Calculated properties

VSnS3Se (P3m1) | HSE06+D3(BJ) | total magnetic moment per atom: 0.2 μB per atom
MnIr$_2$Al$_3$ (#123), -2.4% biaxial strain in the (110) plane | rMS-RPBEl | total magnetic moment per atom: 0.3 μB per atom
BaRuPtO$_6$ (#149) | DFT-HSE06 | total magnetic moment per atom: 0.2 μB per atom
Ti$_4$CoCu (#123), -0.5% biaxial strain in the (110) plane | DFT-r2SCAN | total magnetic moment per atom: 0.1 μB per atom
Sr$_4$Cr$_3$O$_{10}$ (#139) | DFT-r2SCAN (remark: not the ground state) | total magnetic moment per atom: 0.4 μB per atom
MnNbCo$_4$ (#216) | revTPSS | total magnetic moment per atom: 1.4 μB per atom
Sc$_2$MnCuC (#123) | SOGGA (remark: not the ground state) | total magnetic moment per atom: 0.3 μB per atom
PdNi3 (C2/m), spins ferromagnetic | DFT-r2SCAN | total magnetic moment per atom: 0.7 μB per atom; vs measured: Ni0.75Pd0.25 (alloy, Fm-3m): saturation moment per atom = 0.59 μB
Eu3HgSTe3 (R3m) | DFT-r2SCAN | total magnetic moment per atom: 2.6 μB per atom
ZnCuMo$_2$O$_8$ (#2), at 16 GPa | DFT-HSE06 | total magnetic moment per atom: 0.1 μB per atom
RuCo$_4$Ag$_3$ (#47) | DFT-PBEsol | total magnetic moment per atom: 1.0 μB per atom
plutonium(III) oxysulfide (Pu$_2$O$_2$S) (#164) | HSE12s | total magnetic moment per atom: 2.0 μB per atom
spinel nickel germanate, +3% uniaxial strain along [110] | DFT-HSE06 | total magnetic moment per atom: 0.6 μB per atom
NaCrO2 (C2/m), on the lattice of InCrO2 | DFT-HSE06 | total magnetic moment per atom: 0.0 μB per atom
AgNiRhCl6 (P-31m) | rev-vdW-DF2 | total magnetic moment per atom: 0.2 μB per atom
BaLaFeTaO$_6$ (#82) | MS2 | total magnetic moment per atom: 0.4 μB per atom